Co2CrAl [Fm-3m] | r2SCAN+rVV10 | volume 11.3 Å³/atom
orthorhombic CrVN2 [No. 25] | r2SCAN+rVV10 | volume 8.8 Å³/atom
trigonal SrCd2P2 [No. 164] | r2SCANh | volume 23.9 Å³/atom
cubic V2WRu [No. 225] | DFT (r2SCAN) | volume 13.8 Å³/atom
YbC2 [I4/mmm] | DFT (r2SCAN) | volume 14.0 Å³/atom
RaCdSiTe4 [P2] | HSE06+D3 | volume 36.0 Å³/atom
hexagonal La3Nd2Sb3 [No. 193] | DFT (PBE) | volume 32.2 Å³/atom
NaPd2H5 [Cmmm] | DFT (r2SCAN) | volume 9.0 Å³/atom
LiAlSiC2 [P3m1] | DFT (r2SCAN) | volume 10.7 Å³/atom
triclinic cesium dicyanamide (CsC2N3) [No. 1] | DFT (PBEsol) | volume 17.8 Å³/atom
monoclinic silver sulfide (Ag2S) [No. 15] | r2SCAN+D4 | volume 19.0 Å³/atom; vs experimental value: Ag2S (P21/c): volume = 18.95 Å³/atom (diffraction)
hexagonal CsBiF4 [No. 194] | hybrid DFT (HSE06) | volume 20.0 Å³/atom
monoclinic KPdF4 [No. 15] | r2SCAN+rVV10 | volume 14.3 Å³/atom
hexagonal Ta4Zn3 [No. 191] | DFT (r2SCAN) | volume 15.9 Å³/atom
monoclinic CaCu2TeBr2 [No. 12] | HSEsol | volume 26.8 Å³/atom
tetragonal ScTiFe2Co4 [No. 123] | DFT (r2SCAN) | volume 12.8 Å³/atom